Simulation summary

CsK5Sb2 (#156) was studied in DFT-LDA, where its computed bandgap equals 0.3 eV. Within HSE06 hybrid DFT, TaNb4Mo5 (P4/mmm) is found to have a computed bandgap of 0.0 eV. LaPtGe2Si (#107) was studied in HISS, where its computed bandgap equals 0.0 eV. Within DD-PBE0+SOC, C16H11BrO (#14) (under an applied pressure of 1.5 GPa) is found to have a computed bandgap of 3.4 eV. Within PBEsol+SOC, LaCo2GeSb (P4/nmm) is found to have a computed bandgap of 0.0 eV. Experimentally, unstrained Nb2O5 (phase not stated) has a band gap of 3.4 eV (approximate). N-Nb2O5 (+2% biaxial (001) strain at constant perpendicular cell length) was studied in HSE06 hybrid DFT, where its computed bandgap equals 3.1 eV. Ti6MnSb2 (#189) was studied in AM05, where its computed bandgap equals 0.0 eV. Within DD-RSH-CAM, AlBiO3 (#12) (at the lattice parameters of ScBiO3) is found to have a computed bandgap of 4.9 eV. When BaIn2O4 (monoclinic, P21/c) is measured, the band gap is 2.8 eV (powder, diffuse reflectance). BaIn2O4 (#166) was studied in r2SCAN+D3(BJ) (remark: doubtful: two programs disagree under rev-vdW-DF2), where its computed bandgap equals 1.4 eV. WMo2Pt2 (#107) was studied in r2SCAN meta-GGA, where its computed bandgap equals 0.0 eV. Within r2SCAN meta-GGA, Sr3NiBi2O9 (#164) is found to have a computed bandgap of 0.0 eV. NbCo4Ge5 (#123) was studied in DFT (PBEsol), where its computed bandgap equals 0.0 eV.